LDA run on VMo (Pm-3m), (110) slab, film 12.9 angstroms in thickness (remark: doubtful: it includes the strain energy of another functional's geometry) finished: E_surf = 3.24 J/m^2
LDA run on Au8AgZn6 (R-3) finished: density of states within about 0.4 eV of the Fermi energy = 0.273 states/eV per atom
PET-MAD-S 1.6 (machine-learned potential) run on Mg6RhIn2 (P31m), neutral Rh antisite on the In site, relative to the pure elements, supercell of 54 atoms finished: defect formation energy = -0.30 eV
r2SCAN+rVV10 run on inverse perovskite Ti3InN, Bi substitutional on In, 1 of 8 replaced (remark: doubtful: the cells may be in different spin or electronic states, so their differences needn't come from the stated change) finished: ΔE_sub = 0.87 eV
HSE06 run on BaRuSbO6 (P312), neutral O vacancy, 27-atom supercell (remark: doubtful) finished: calculated largest eigenvalue gap in the neighborhood of the Fermi level = 0.953 eV
TASK run on ZrSnO4 (I-4m2), (100) surface, 9.9 Å film finished: electron affinity = 2.76 eV
LDA run on V3Fe4Ga (Pmmm) (remark: doubtful: the run may have ended in a false, metastable or unconverged electronic or spin state) finished: net magnetization = 0.00 μ_B/atom
MS-PBEl run on AgHg2InS4 (Cm), (010) slab, film 10.3 angstroms in thickness finished: electron affinity = 4.49 eV
r2SCAN run on wurtz-kesterite Li2ZnSnS4, Au substitutional on Zn, 12.5% Au substitution finished: cell spin magnetic moment = 1 μB, highest spin moment of any atom = 0.264 μB
r2SCAN run on YZr2N3 (I4/mmm), (001) slab, film 13.9 angstroms in thickness finished: mean nearest-neighbour distance = 2.239 angstrom, film thickness measured between the outermost atomic centers = 11.77 angstrom, min. internuclear distance = 2.145 angstrom
MN15 run on RbSbS2 (P-1) finished: calculated largest eigenvalue gap in the neighborhood of the Fermi level = 3.659 eV, calculated gap between the highest occupied and lowest unoccupied levels = 3.659 eV
PBEsol run on Hf2Co6B (Fm-3m) finished: compression modulus = 218 GPa
HISS run on BaNb2O6 (C2/m) finished: calculated E_gap = 5.84 eV [lab value: BaNb2O6 (C2221): band gap = 3.84 eV (powder, diffuse reflectance)]
HSE03 run on ScZn2 (P63/mmc) finished: calculated E_gap = 0.00 eV
HSE06 run on SnPtS3Te (P3m1), Br substitutional on S (site 2 of 3), 1 of 12 replaced (remark: doubtful: it includes the strain energy of another functional's geometry) finished: ΔE_sub = 1.02 eV
HSE12s run on LaPtPdAl2 (P4/nmm), (100) slab, film 8.7 angstroms in thickness finished: density of states within about 0.2 eV of the Fermi energy = 0.585 states/eV per atom
HSE06 run on ZrNbMn4 (P-3m1), (10-10) surface, 12.5 Å film finished: calculated E_gap = 0.00 eV
GW (G₀W₀@PBE) run on Sr2In2O5 (C2/m), (100) slab, film 4.8 angstroms in thickness finished: calculated E_gap = 2.77 eV
LDA run on PbAt2 (R-3m), 2D slab, 2L finished: ionisation energy = 6.10 eV
HSE06 run on Cd5ZnSe5Te (Pmm2), neutral Cd vacancy (site 3 of 5), 24-atom supercell finished: calculated largest eigenvalue gap in the neighborhood of the Fermi level = 1.800 eV, calculated gap between the highest occupied and lowest unoccupied levels = 1.800 eV
HSE06 run on Y2PtTe, (11-20)-oriented slab, thickness t ≈ 12 Å (ordered-cell indices), Ni substitution at the outermost Pt sites (remark: doubtful: the average over energy may be far from the value at the Fermi level itself, and can even change the other way) finished: density of states within about 0.2 eV of the Fermi energy = 0.282 states/eV per atom
PBEsol run on Ca2PdAu, (010)-oriented slab, thickness t ≈ 9 Å (ordered-cell indices), Zn substitution at the outermost Au sites finished: density of states within about 0.2 eV of the Fermi energy = 0.505 states/eV per atom
HSE06 run on SrCO3 (Imm2), Si substitutional on C, 1 of 8 replaced finished: unit-cell edge length a = 3.852 angstrom, unit-cell edge length b = 6.953 angstrom, c-axis lattice parameter = 5.275 angstrom, mean distance between the dopant and its 3 nearest neighbours = 1.556 angstrom, ΔV_atom/V_atom = 2.160 %
r2SCAN run on ZrIn2 (I41/amd) finished: volume = 22.1 Å3/atom